Al$_2$Co in Fm$\bar{3}$m; r2SCAN meta-GGA; volume: 15 Å³/atom
NiFe in I41/amd; r2SCAN meta-GGA; volume: 11 Å³/atom; vs lab value: NiFe (P4/mmm): volume 11.49 Å³/atom (diffraction)
Au$_2$Sr$_2$Ba$_5$ in P$\bar{3}$m1; DFT (PBEsol); volume: 49 Å³/atom
SrBaB$_2$F$_{10}$ in Imm2; DFT (PBEsol); volume: 13 Å³/atom
Al$_2$ZrSi in I4/mmm; PET-OMat-S (machine-learned potential); volume: 17 Å³/atom
Zn$_4$Hg$_2$S$_2$TeSe$_3$ in Cm; DFT (PBEsol); volume: 24 Å³/atom
Bi2LaAlO6 in R3; MACE-MPA-0 (machine-learned potential); volume: 15 Å³/atom
Pt$_6$ZnMg in Fm$\bar{3}$m; OFR2; volume: 15 Å³/atom
AlCuSTe in Cc; DFT (PBEsol); volume: 22 Å³/atom
Ti5WZn2 in I4/mmm; DFT (PBEsol); volume: 16 Å³/atom
TiZrHf$_2$O$_2$ in C2/m; MACE-MPA-0 (machine-learned potential); volume: 15 Å³/atom
Zr3Nb2N5 in C2/m; r2SCAN meta-GGA; volume: 12 Å³/atom
Pd$_2$ZrMg in Cmcm; BEEF-vdW; volume: 19 Å³/atom
PdIrLa$_2$ in P4/mmm; r2SCAN meta-GGA; volume: 24 Å³/atom
CuGaO$_2$ in Cmcm; r2SCAN meta-GGA; volume: 11 Å³/atom; vs lab value: CuGaO2 (R-3m): volume 11.32 Å³/atom (diffraction)
PdSrSb in I4$_1$md; SevenNet-l3i5 (machine-learned potential); volume: 28 Å³/atom
Sn$_2$Cu$_2$PtNiSc$_2$ in P$\bar{4}$m2; LAK; volume: 17 Å³/atom
Ag$_2$CuAu$_2$Ni$_4$ in C2/m; EAM (force field); volume: 14 Å³/atom
GaZn$_2$AuCa in Fmm2; PET-MAD-S 1.6 (machine-learned potential); volume: 20 Å³/atom
V3CrRu4 in Im-3m; DFT (PBEsol); volume: 13 Å³/atom
A15 Ti3Ir in Pm-3n; r2SCAN meta-GGA; volume: 16 Å³/atom; vs lab value: volume 15.64 Å³/atom (diffraction)
NbZrO$_4$F in C2/m; r2SCAN meta-GGA; volume: 17 Å³/atom
Al$_5$Pt$_4$Rh in P4/m; r2SCAN meta-GGA; volume: 14 Å³/atom
CaF2 in Fm-3m; r2SCAN meta-GGA; volume: 13 Å³/atom; vs lab value: volume 13.59 Å³/atom (diffraction)